Computed values

With MS-B86bl, we obtain for an AsAuSr(11-20) slab (P-6m2) (6.6 Å film) a calculated band gap of 0.00 eV.
Calculations on the (100) surface of CaRh2GaGe (I4mm) (10.4 Å film) with HSE06 yield a calculated band gap of 0.00 eV.
With HSE12s, we obtain for a GeTi3(110) slab (Cmcm) (10.0 Å film) a calculated band gap of 0.00 eV.
Calculations on a BiIn3Te(010) slab (P21/m) (7.1 Å film) with HSE06 yield a calculated band gap of 0.00 eV.
With rVV10, we obtain for a sheet of Bi2SSe2 (R3m) (2 layers) a calculated band gap of 0.42 eV.
Calculations on an Au2SnSrZn(100) slab (I-4m2) (11.0 Å film) with LDA yield a calculated band gap of 0.00 eV.
With HSE06, we obtain for a F4Fr5H(100) slab (I4/m) (9.7 Å film) a calculated band gap of 2.86 eV.
Calculations on a (010) film of GaIn2Mg3 (about 14 Å thick ({110} on the underlying tetragonal axes), with Al for the outermost Ga) with HISS yield a calculated band gap of 0.00 eV.
Calculations on a Rh3Ta(0001) slab (R-3m) (17.7 Å film) with HSE06 yield a calculated band gap of 0.00 eV.
Calculations on the (11-20) surface of TiTa2Ru4Al (R-3m) (10.9 Å film) with r2SCAN+SOC yield a calculated band gap of 0.00 eV.
Calculations on an Al3CuLa3Pd2(10-10) slab (P-62m) (18.8 Å film) with GGA-PBEsol yield a calculated band gap of 0.00 eV.
With HISS, we obtain for a CoFeNi2(10-10) slab (P-3m1) (8.5 Å film) a calculated band gap of 0.00 eV.
With HSE06, we obtain for a (100) film of Au2PbY2 (about 8 Å thick, with Cu for the outermost Au) a calculated band gap of 0.00 eV.
With HSE12s+SOC, we obtain for a (001) film of Lu2O5Zr (about 11 Å thick (on the ordered crystal's own axes), with Sc for the outermost Lu) a calculated band gap of 5.19 eV.
With GGA-PBEsol, we obtain for Ca2Ni9Sr (R-3m) a calculated band gap of 0.00 eV.
Calculations on ordered InAs0.6Sb0.4 (C2/m) with GGA-PBEsol yield a calculated band gap of 0.00 eV. Experiment gives InAs0.6Sb0.4 (random alloy without CuPt ordering, F-43m) a band gap of 0.12 eV (film, 13 K, photoluminescence).
Calculations on a LaSnZr2(001) slab (Cmcm) (6.6 Å film) with HISS yield a calculated band gap of 0.00 eV.
With r²SCAN, we obtain for an Au3BiIn2(010) slab (Cmcm) (3.8 Å film) a calculated band gap of 0.00 eV.
Calculations on a CsMoO6Te(11-20) slab (P312) (10.7 Å film) with HSE06 (remark: doubtful: the cells may differ in a second way, such as a distortion that only some of them made, so their differences needn't come from the stated change) yield a calculated band gap of 3.82 eV.
With HSE06, we obtain for Co2NbSi2Ti (Cm) a calculated band gap of 0.00 eV.
With HSE06, we obtain for LaY3Hf2Zr2O14 (C2/m) a calculated band gap of 4.91 eV.
Calculations on Cd2Cu3Si (P63/mmc) with HSE03 yield a calculated band gap of 0.00 eV.
With GGA-PBEsol, we obtain for La4NiPt3Sn2 (Cm) a calculated band gap of 0.00 eV.
With HSE06, we obtain for a NOZr3(0001) slab (R-3) (10.4 Å film) a calculated band gap of 0.00 eV.
With r²SCAN, we obtain for a BiCoCuSn(11-20) slab (P3m1) (4.1 Å film) a calculated band gap of 0.00 eV.
With HISS+SOC, we obtain for Ca3InN3 (P63/m) a calculated band gap of 2.01 eV.
With GGA-PBEsol, we obtain for CdPb4S2Te3 (Imm2) (remark: doubtful: the gap is so narrow that the bands may be crossed or inverted) a calculated band gap of 0.13 eV.
With MGGAC, we obtain for Al3As3Ga2Sb2 (I-4m2) a calculated band gap of 1.80 eV.
With HSE06, we obtain for an Au4Ti(101) slab (I4/m) (13.5 Å film) a calculated band gap of 0.00 eV.
Calculations on a (100) film of GeRu2Ta (about 8 Å thick (on the ordered crystal's own axes), with Cu for the outermost Ru) with HSE06 yield a calculated band gap of 0.00 eV.
Calculations on a Hf2N2TiZr(010) slab (Amm2) (7.5 Å film) with GGA-PBEsol yield a calculated band gap of 0.00 eV.
With HSE06, we obtain for an Ag4Au4Pt(001) slab (I4/mmm) (4.1 Å film) a calculated band gap of 0.00 eV.